{"formula": "Ca2F6OV", "sg": "Cc", "xc": "PBE+U", "lattice parameter a [angstrom]": 11.30, "unit cell dimension b [angstrom]": 8.736, "c [angstrom]": 6.971, "conventional unit cell angle β [degrees]": 123.3}
{"formula": "Zr7Co6", "sg": "R-3m", "xc": "RPBE", "formation enthalpy [eV atom⁻¹]": -0.21}
{"formula": "BaO6SrZr2", "sg": "P4/mmm", "case": "under 6 GPa", "xc": "r²SCAN", "volume change [%]": -3.323}
{"formula": "AgBiO2", "sg": "P21/m", "xc": "LDA", "average volume per atom [Å³ per atom]": 16.7}
{"formula": "LaLi3Mn2", "sg": "P6/mmm", "case": "uniaxially strained by -2.4% along [1-100]", "xc": "PW91", "density of states within about 0.4 eV of the Fermi energy [states/eV per atom]": 0.738, "maximum local spin moment [μ_B]": 3.494}
{"formula": "β-Ge3N4", "sg": "P63/m", "xc": "HSE06@PBE", "calculated band gap Eg [eV]": 3.63}
{"formula": "MoS2Se2W", "sg": "P-3m1", "case": "uniaxially strained by +1% along [1-100]", "xc": "GFN1-xTB (tight binding)", "remark": "doubtful: it relaxed to a cell whose proportions differ from the given one's by over 8%", "me* [m0]": 0.63}
{"formula": "BiLiMg", "sg": "F-43m", "xc": "GGA-PBEsol", "remark": "without LO-TO splitting", "highest phonon wavenumber at q = 0 (without LO–TO splitting) [1/cm]": 369}
{"formula": "BaNbO6SrZr", "sg": "P4mm", "xc": "SevenNet-0 (machine-learned potential)", "formation enthalpy [eV atom⁻¹]": -3.00}
{"formula": "Pb2Fe3O5", "sg": "P2/m", "xc": "PBE+U", "magnetic moment per atom [μB/atom]": 0.00}
{"formula": "NiCoO2", "sg": "R-3m", "case": "on the lattice of PtCoO2", "xc": "GGA-PBE", "mean nearest-neighbour (NN) spacing [angstrom]": 1.947, "average distance from the Ni site to its 2 nearest neighbors [angstrom]": 1.947}
{"formula": "BePPr3S4", "sg": "P-43m", "case": "same cell size and shape as BePr3PSe4", "xc": "GGA-PBEsol", "magnetic moment per atom [μB/atom]": 0.67}
{"formula": "AlAsGa2P2", "sg": "P3m1", "xc": "MACE-MPA-0 (machine-learned potential)", "lowest ω_opt(Γ) (< 0 if imaginary) [1/cm]": 72.99}
{"formula": "HfZrO4", "sg": "Pc", "xc": "GGA-PBE", "formation enthalpy [eV atom⁻¹]": -3.44}
{"formula": "Cu2CoSnS4", "sg": "I-42m", "xc": "GGA-PBEsol", "remark": "not the ground state", "density [g/cc]": 4.818, "mean nearest-neighbour (NN) spacing [angstrom]": 2.252, "lattice parameter a [angstrom]": 5.342, "c [angstrom]": 10.46, "average distance from the Co site to its 4 nearest neighbors [angstrom]": 2.203, "experiment": "density 4.56 g/cm³ (tetragonal, calculated from lattice parameters, X-ray), a = 5.396, c = 10.789 Å (X-ray powder diffraction)"}
{"formula": "Au5Ag3Sn8", "sg": "P-3m1", "xc": "PET-OMat-S (machine-learned potential)", "lowest ω_opt(Γ) (< 0 if imaginary) [1/cm]": 20.24}
{"formula": "S8Ta3W", "sg": "Imm2", "case": "under biaxial strain of +1.2% in the (010) plane", "xc": "LDA", "remark": "doubtful", "density of states within about 0.4 eV of the Fermi energy [states/eV per atom]": 0.513}
{"formula": "AlCe2O6Ru", "sg": "P4/mmm", "xc": "SevenNet-0 (machine-learned potential)", "formation enthalpy [eV atom⁻¹]": -2.56}
{"formula": "CrN2W", "sg": "P3m1", "xc": "LDA (VWN)", "density of states within about 0.2 eV of the Fermi energy [states/eV per atom]": 0.505, "average Fermi velocity [10⁵ m/s]": 2.583, "spin polarisation of the electronic states near the Fermi level [%]": 39.97, "maximum local spin moment [μ_B]": 1.489}
{"formula": "IrSi2Ta", "sg": "Pmn21", "xc": "r²SCAN", "density of states within about 0.2 eV of the Fermi energy [states/eV per atom]": 0.354}
{"formula": "ordered GaSe0.5S0.5", "sg": "P63mc", "case": "under biaxial strain of +1.5% in the (0001) plane", "xc": "PBE+D3(BJ)", "calculated Eg^dir [eV]": 0.880}
{"formula": "CoNiSi2", "sg": "Pmn21", "case": "same cell size and shape as CoNiGe2", "xc": "r2SCAN+rVV10", "density of states within about 0.2 eV of the Fermi energy [states/eV per atom]": 0.321}
{"formula": "S2Zr", "case": "sheet, same cell size and shape as SnS2", "xc": "GGA-PBE", "IP [eV]": 6.55}
{"formula": "fcc Pt", "xc": "AM05", "density of states within about 0.2 eV of the Fermi energy [states/eV per atom]": 1.749, "average Fermi velocity [10⁵ m/s]": 4.415}
{"formula": "Ge2N8Si3Sn", "sg": "Pm", "case": "under biaxial strain of +2.4% in the (001) plane", "xc": "GGA-PBEsol", "lattice parameter a [angstrom]": 8.082, "unit cell dimension b [angstrom]": 3.121, "c [angstrom]": 7.915, "density [g/cc]": 4.455, "mean nearest-neighbour (NN) spacing [angstrom]": 1.791, "shortest Si–neighbor distance in the first coordination shell [angstrom]": 1.744}
{"formula": "BiCuOSe", "sg": "P4/nmm", "case": "under 16 GPa", "xc": "PET-OMat-S+D3(BJ) (machine-learned potential)", "average volume per atom [Å³ per atom]": 14.8}
{"formula": "Pb2SnTiO6", "sg": "P4/mmm", "xc": "r²SCAN", "calculated band gap Eg [eV]": 2.21}
{"formula": "IrPt", "sg": "R-3m", "case": "+3% biaxial strain in the (10-10) plane", "xc": "r²SCAN", "remark": "without LO-TO splitting", "highest phonon wavenumber at q = 0 (without LO–TO splitting) [1/cm]": 170}
{"formula": "WMo2N3", "sg": "P63/mmc", "case": "-1.6% biaxial strain in the (0001) plane", "xc": "PET-OMat-S (machine-learned potential)", "strain energy [meV per atom]": 11.04, "average of the two in-plane principal stresses (tension taken as positive) [GPa]": -11.32}
{"formula": "Al2As5GaSc2", "sg": "Imm2", "xc": "LDA", "calculated Eg^dir [eV]": 1.004}
{"formula": "AlGaIn2S6", "sg": "R3", "case": "under 4 GPa", "xc": "HSE06@PBE", "calculated Eg^dir [eV]": 2.099}
{"formula": "CdSb4", "sg": "P21/c", "xc": "PET-MAD-S 1.6 (machine-learned potential)", "formation enthalpy [eV atom⁻¹]": 0.02}